Q: What does HSE06 give for HO4RbS [P1]?
A: The mean atomic volume is 15.8 Å³/atom.
Experiment gives HO4RbS (P21/c) a volume of 15.04 Å³/atom (diffraction).

Q: What does r²SCAN+rVV10 give for Ta2SbS4 [P-3m1]?
A: The mean atomic volume is 20.6 Å³/atom.

Task: estimate the r²SCAN+rVV10 result for ClF3Hf [P-1] (remark: without LO-TO splitting).
Answer: highest-frequency Γ mode without LO–TO splitting 521 1/cm

Q: What does r2SCAN give for FeRh3 [P63/mmc]?
A: The ρ is 11.25 g cm⁻³, the formation energy ΔEcp relative to the most competing phases is 20 meV atom⁻¹ and the DOS at EF is 0.70 per eV per atom.

Q: What does r2SCAN give for Cs2H6IrLi [Fm-3m]?
A: The formation enthalpy is -0.34 eV per atom.

Task: estimate the r2SCAN result for LiSr2SbO [P4/mmm].
Answer: ρ 4.55 g cm⁻³, formation energy ΔEcp relative to the most competing phases 64 meV atom⁻¹ and cohesive energy of the solid 3.92 eV per atom

Q: What does r2SCAN give for MoSnTi [Cmcm]?
A: The formation enthalpy is -0.05 eV per atom.

Q: What does a learned potential, Reuss's bound at 300 K, on a structure that the potential relaxed and DFT didn't give for CoZr2 [I4/mcm]?
A: The bulk modulus in the Reuss approximation at 300 K computed with a machine-learned force field is 112.7 GPa.
Measurements on CoZr2 (I4/mcm) find a bulk modulus of 100 GPa (tetragonal CuAl2-type, 303 K, high-pressure synchrotron XRD).